CdF$_2$ (cadmium(II) fluoride) (space group #194) by DFT-HSE06 => net moment 0.00 μB/atom
Er$_{11}$Au$_3$ (space group #11) by DFT-r2SCAN => volume 27.0 Å³/atom
Ti5Te6 (space group C2/m) by r2SCAN+D4 => largest atomic moment 1.33 μB, magnetisation 0.08 T, size of the spin polarisation at Fermi level 39 %, lead of parallel spins over the best other order -48 meV per magnetic atom
Cu2InS3 (space group Cc), no spin by r2SCAN+rVV10 => volume 19.6 Å³/atom
FeSbO$_4$ (iron(III) antimonate) (space group #65) by r2SCAN+U => shear modulus 103 GPa, Young's modulus 265 GPa
Sr$_2$YTaO$_6$ (strontium yttrium tantalate) (space group #87) by DFT-HSE06 => energy of formation -3.27 eV/atom
BaPrNiO$_4$ (space group #38) by DFT-r2SCAN (remark: 4f levels left out) => calculated band gap 0.77 eV
Pb$_2$TiSnO$_6$ (space group #99) by DFT-HSE06 => calculated least direct gap 3.43 eV, density 8.48 g/cm³, energy above competing phases 52 meV/atom
LaPtI (space group #62) by DFT-PBE => density 8.62 g/cm³, energy above competing phases 208 meV/atom, cohesive energy 4.79 eV/atom
Ag$_2$Se (silver(I) selenide) (space group #63) by r2SCAN+rVV10 => net moment 0.00 μB/atom
CoNi$_2$ (space group #71) by DFT-r2SCAN => net moment 1.09 μB/atom
Rb$_3$SeS$_2$ (space group #157), start: HSE06 by GW (G0W0@HSE06) => calculated band gap 3.82 eV
NaScF4 (space group I41/a) by DFT-HSE06 => calculated band gap 8.68 eV
K$_2$Cu$_3$F$_{11}$ (space group #71) by DFT-r2SCAN => energy above competing phases 7 meV/atom
Be$_4$OI$_6$ (space group #146) by DD-r2SCANH with spin-orbit coupling => calculated band gap 5.50 eV
Cs$_2$MoF$_6$ (space group #164) by r2SCAN+U (remark: the magnetic order is undecided) => largest atomic moment 1.12 μB, magnetisation 0.14 T, lead of parallel spins over the best other order 0.0 meV per magnetic atom
Sn3Ge2Sb2Te8 (space group P-3m1) by r2SCAN+rVV10 => energy of formation -0.16 eV/atom
BeBON (space group R3m) by DFT-r2SCAN => energy of formation -2.03 eV/atom
Zn3As2 (space group Aea2) by DFT-HSE06 => volume 20.7 Å³/atom; vs expt.: Zn3As2 (Pn-3m): volume = 19.61 Å³/atom (diffraction)
Ca2CrOsO6 (space group R-3) by r2SCAN+rVV10 => net moment 0.00 μB/atom
TlAl$_3$TeO$_8$ (space group #166) by r2SCAN+rVV10 => energy of formation -2.26 eV/atom
Li$_{12}$BaSr$_4$ (space group #187) by DFT-r2SCAN => volume 32.9 Å³/atom
Li$_4$PtCdGe$_2$ (space group #160) by DFT-r2SCAN => bulk modulus 67 GPa
KC$_3$F (space group #164) by r2SCAN+rVV10 => volume 13.9 Å³/atom